Calculated properties

- Nb3Sn3C4Ge2 (space group P3m1): rev-vdW-DF2 density 6.168 g/cm³, mean distance to the nearest neighbour 2.221 Å, lattice constant a 3.368 Å, lattice constant c 22.69 Å, mean distance from the Nb site to its first shell of neighbours 2.076 Å
- Sn4S2TeSe (space group Pm): GW (G0W0@PBEsol) theoretical band gap 0.52 eV
- Si4GeC3 (space group P-43m), (001)-plane biaxial strain: -3%: PBEsol density of states within about 0.2 eV of the Fermi level 0.132 states/eV per atom
- Ba2ZrTiO6 (space group P4/mmm), -1% uniaxial strain along [110]: LDA energy relative to the unstrained cell 1.223 meV/atom, uniaxial stress, positive in tension -2.743 GPa
- In5P2As3 (space group C2): r2SCAN volume 27.3 Å³/atom
- VSeTe, two-dimensional structure, uniaxially strained by +1% along a shortest lattice vector: PBEsol electron affinity 5.16 eV
- MoZrS4, two-dimensional structure, biaxial in-plane strain ε = +0.5%: PBEsol density of states within about 0.2 eV of the Fermi level 0.583 states/eV per atom, energy relative to the unstrained cell 0.565 meV/atom, mean in-plane stress, positive in tension 0.655 N/m
- LiNbO3-type lithium tantalate, (11-20)-plane biaxial strain: +1.2%: PBEsol volume 10.6 Å³/atom; vs experiment: unstrained LiTaO3 (R3c): volume = 10.56 Å³/atom (diffraction)